DFT results

Formula & Functional & Elastic constant C33 [GPa] & Elastic constant C44 [GPa] & Elastic constant C66 [GPa] & observed \\
\hline
modified-fluorite RuO2 & vdW-DF-cx & 493 & 170 & 170 & C44 144 GPa (Brillouin scattering) \\
fluorite-type AuIn2 & revPBE & 69.0 & 18.1 & 18.1 & - \\